Calculated properties

[MGGAC] SrIrZn2 (10-10) surface (P6_3/mmc), 3.7 Å slab: WF = 3.95 eV
[vdW-DF2] NbB3 (C2/c) (remark: doubtful: it includes the strain energy of another functional's geometry): ΔEf = -0.33 eV per atom
[BEEF-vdW] Mg2Sc2Au3Zn (P-4m2), neutral Au vacancy (V_{Au}) (site 3 of 3), 32 atoms/cell: density of states within about 0.4 eV of the Fermi energy = 0.562 states/eV per atom
[PET-MAD-S 1.6 (machine-learned potential)] Pt2Pd4In (C2/m), (110) surface, 10.7 Å film: surface energy per unit area = 1.78 J/m^2
[mBEEF] ordered Mg0.4Cd0.6Se (I-4m2), I atom occupying a Se lattice site (I_{Se}) (site 1 of 3), 1 of 25 replaced: calculated max. energy gap near EF = 2.004 eV, calculated energy separation between the highest filled and lowest empty states = 0.000 eV
[HISS] La3In5 (Cmcm): density of states within about 0.4 eV of the Fermi energy = 0.541 states/eV per atom
[HSE12] Sr2GaSbP (P2_1/m): calculated bandgap energy = 0.00 eV
[PBE0-1/3] lanarkite-type dilead molybdate, H atom occupying an O lattice site (H_{O}) (site 3 of 4), 1 of 20 replaced: calculated max. energy gap near EF = 3.679 eV, calculated energy separation between the highest filled and lowest empty states = 3.679 eV, net spin magnetic moment per cell = 1 μB; vs experimental value: undoped Pb2MoO5 (C2/m): band gap 4.25 eV (single crystal, optical absorption edge)
[r²SCAN+D3(BJ)] Ca2ZnO3 (Cmc21): effective mass of electrons = 0.42 m_e
[SevenNet-l3i5 (machine-learned potential)] Mn2FePdCoNi (I4mm) (remark: doubtful: it relaxed to a cell whose proportions differ from the given one's by over 8%): largest normal-mode wavenumber at the simulation cell's Brillouin-zone center = 395.9 cm⁻¹, ΔH_mix relative to Mn2FePdNi2 (P4mm) and Mn2FePdCo2 (P4mm) = 13.24 meV/atom
[r2SCAN] WMo2Ge4Si2 (110) surface (Fmm2), 8.0 Å slab: WF = 4.75 eV
[rMS-RPBEl] ordered Sc0.375In0.25Al0.375N (R3m), Cd atom occupying an In lattice site (Cd_{In}) (site 2 of 2), 25% Cd-doped (remark: doubtful): net spin magnetic moment per cell = 0.435 μB, largest local magnetic moment (spin contribution) = 0.327 μB
[HSE03] MgLa2Pt3Sn4 (C222): density of states within about 0.4 eV of the Fermi energy = 0.331 states/eV per atom
[PET-OMAD-S (machine-learned potential)] Si7C5Ge2 (I-4m2): ΔEf = 0.07 eV per atom
[PBEsol] In2ZrCl6 (001) surface (C2/m), 11.5 Å slab: calculated Eg^dir = 2.750 eV
[HSE06] HfZr3NbN5 (R3m), neutral Zr vacancy (site 1 of 3), 30-atom cell, from the pure elements (remark: doubtful: it includes the strain energy of another functional's geometry): formation energy E_f = 2.24 eV
[r2SCAN] Ta5Nb2N7 (P-6m2), W substituting for Nb, 25% W: unit cell dimension a = 2.936 Å, cell length c = 20.16 Å, average bond length at the dopant site (6 nearest neighbors) = 2.194 Å, relative change in mean atomic volume = -0.468 %
[LDA] NbVS5 (P2_1/m), ultrathin sheet, 2 layers thick: WF = 4.99 eV
[HSE06] K3OBr (P4/mbm), neutral Br vacancy (V_{Br}), 30 atoms per supercell, pure elements as reference (remark: doubtful: it includes the strain energy of another functional's geometry): formation energy E_f = 4.29 eV
[r2SCAN] BeHg3Te4 (P-43m): longitudinal sound velocity vl (polycrystalline) = 3.044 km s⁻¹, aggregate shear-wave velocity VS = 1.556 km s⁻¹, θD^el = 163.8 K
[PBEsol] AuCu3-type PuAl3, neutral Pu vacancy (V_{Pu}), 32 atoms/cell: average displacement of first-nearest-neighbor atoms away from the defect site = -0.095 Å, maximum change in position of a host atom = 0.095 Å
[r2SCAN] Ta3Ru4Al (P4/mmm), Si atom occupying an Al lattice site (Si_{Al}), 1 of 4 replaced: substitution energy E_sub = 0.67 eV
[MACE-MPA-0+D3(BJ) (machine-learned potential)] Sc4SbAs3O12 (R3m): G_VRH = 35.64 GPa, Young's modulus (Voigt–Reuss–Hill average) = 93.79 GPa, C11 = 182.5 GPa, C12 = 94.15 GPa, C13 = 46.56 GPa, C33 = 92.44 GPa
[SevenNet-l3i5 (machine-learned potential)] NaNiO6I (P312): V/N = 12.9 Å³ per atom